Calculated properties

| crystal | symmetry | system | method | theoretical band-gap energy [eV] | expt. |
|---|---|---|---|---|---|
| Ba3Ca | P63/mmc | - | GGA-PBE | 0.00 | - |
| LiCo4PBi2 | P4/mmm | - | GGA-PBEsol | 0.00 | - |
| Ge2CO6 | C2 | at the lattice parameters of Si2CO6 | PBE0@PBE | 6.35 | - |
| ScInN2 | P4/mmm | uniaxial strain ∥ [110]: -2% | GGA-PBEsol | 0.63 | - |
| Hf3S5Se | P3m1 | - | HSE06@PBE | 1.26 | Hf3S5Se (alloy, P-3m1): band gap = 1.73 eV (300 K, optical absorption edge) |
| VSnAs2Cl2 | P2/m | at 2 GPa | LDA | 0.00 | - |
| Li3Al2 | R-3m | ε_biax = +2.4% in the (11-20) plane | r²SCAN | 0.00 | - |
| MgZnSe2 | P3m1 | P3m1 configuration, 25% heteroatomic pairs | HSE06@PBE | 2.78 | - |
| HfZrO4 (hafnium zirconate) | P-4m2 | - | GW (G₀W₀@LDA) | 6.15 | - |
| AlPbTe | R-3m | - | rev-vdW-DF2 | 0.00 | - |
| CaYPS | P4/mmm | ε_biax = -1.6% in the (100) plane | GGA-PBE | 0.00 | - |
| tetragonal perovskite strontium hafnium oxide | - | - | GGA-PBE | 4.12 | SrHfO3 (cubic perovskite, Pm-3m): band gap = 6.1 eV |
| ScTaO4 (scandium orthotantalate) | Pnc2 | uniaxial strain ∥ [001]: +1.6% | LDA | 3.50 | - |
| RhCo6 | Cmcm | - | vdW-DF-cx | 0.00 | - |
| PbSe (lead(II) selenide) | F-43m | - | rev-vdW-DF2 | 0.50 | PbSe (phase not stated): band gap = 0.27 eV (300 K, direct, at L point) |
| cristobalite-type boron orthophosphate | - | +2.25% (001) biaxial strain, out-of-plane dimension fixed | HSE06@PBE | 9.38 | - |